Simulation summary

Calculations on Al3In2NAs4 [Imm2] with PBEsol yield a Vickers hardness (empirical estimate) of 5.532 GPa, a longitudinal speed of sound in a polycrystal of 5.087 km/s, a transverse speed of sound in a polycrystal of 2.771 km/s and an elastic Debye temperature of 329.8 K.

With PET-OMAD-S (machine-learned potential), we obtain for GeSi7C8 [F-43m, cubic] a Vickers hardness (empirical estimate) of 25.58 GPa, a longitudinal speed of sound in a polycrystal of 10.98 km/s, a transverse speed of sound in a polycrystal of 6.860 km/s and an elastic Debye temperature of 1026 K.

With PET-OMAD-S (machine-learned potential), we obtain for Si [Ia-3] a Vickers hardness (empirical estimate) of 5.857 GPa, a longitudinal speed of sound in a polycrystal of 7.253 km/s, a transverse speed of sound in a polycrystal of 3.865 km/s and an elastic Debye temperature of 490.9 K. When Si (Ia-3) is measured, the Debye temperature is 517 K (polycrystal, calorimetric, low-temperature heat capacity). When Si (Fd-3m) is measured, the longitudinal speed of sound is 8.43 km/s (approximate) and the transverse speed of sound is 5.84 km/s (approximate). When Si (diamond, Fd-3m) is measured, the Knoop hardness is 1150 kgf/mm² (300 K).

With PBEsol, we obtain for Al2B4As3PSb2 [Cm, monoclinic] a Vickers hardness (empirical estimate) of 10.46 GPa, a longitudinal speed of sound in a polycrystal of 6.394 km/s, a transverse speed of sound in a polycrystal of 3.852 km/s and an elastic Debye temperature of 486.8 K.

With PBEsol, we obtain for Al3GaSb2As2 [Pmm2, orthorhombic] a Vickers hardness (empirical estimate) of 5.139 GPa, a longitudinal speed of sound in a polycrystal of 4.932 km/s, a transverse speed of sound in a polycrystal of 2.789 km/s and an elastic Debye temperature of 312.5 K.

Calculations on Al4GaInN4P2 [Cm, monoclinic] with PBEsol yield a Vickers hardness (empirical estimate) of 8.527 GPa, a longitudinal speed of sound in a polycrystal of 7.177 km/s, a transverse speed of sound in a polycrystal of 3.780 km/s and an elastic Debye temperature of 517.5 K.

With PBEsol, we obtain for Al2B4AsP3Sb2 [Cm] a Vickers hardness (empirical estimate) of 11.06 GPa, a longitudinal speed of sound in a polycrystal of 6.977 km/s, a transverse speed of sound in a polycrystal of 4.199 km/s and an elastic Debye temperature of 538.3 K.

With PBEsol, we obtain for SnCGeSi5 [Pmm2, orthorhombic] a Vickers hardness (empirical estimate) of 7.859 GPa, a longitudinal speed of sound in a polycrystal of 6.488 km/s, a transverse speed of sound in a polycrystal of 3.713 km/s and an elastic Debye temperature of 461.1 K.

Calculations on Al2B2AsP3 [Pm, monoclinic] with PBEsol yield a Vickers hardness (empirical estimate) of 10.70 GPa, a longitudinal speed of sound in a polycrystal of 8.022 km/s, a transverse speed of sound in a polycrystal of 4.754 km/s and an elastic Debye temperature of 620.5 K.

With PBEsol, we obtain for AlGa4BN2As4 [Cm, monoclinic] a Vickers hardness (empirical estimate) of 7.198 GPa, a longitudinal speed of sound in a polycrystal of 5.505 km/s, a transverse speed of sound in a polycrystal of 3.029 km/s and an elastic Debye temperature of 389.7 K.

With LDA, we obtain for Al2Ga2As2PSb [P2, monoclinic] a Vickers hardness (empirical estimate) of 6.376 GPa, a longitudinal speed of sound in a polycrystal of 5.344 km/s, a transverse speed of sound in a polycrystal of 3.072 km/s and an elastic Debye temperature of 357.1 K.

Calculations on InAl5Ga2N8 [Pm, monoclinic] with PBEsol yield a Vickers hardness (empirical estimate) of 15.72 GPa, a longitudinal speed of sound in a polycrystal of 8.411 km/s, a transverse speed of sound in a polycrystal of 4.743 km/s and an elastic Debye temperature of 701.2 K.